We ran HSE06 on GdFeO3-type YVO3 and found that its largest local magnetic moment (spin contribution) is 1.634 Bohr magnetons. Experimentally, it has an ordered moment of 1.72 μB (low-temperature perovskite phase (below 75 K), single crystal, for V, neutron diffraction magnetic refinement).
When Pd5Se4 [P21/c] is calculated with HSE06, the calculated VBM–CBM gap is 0.00 eV.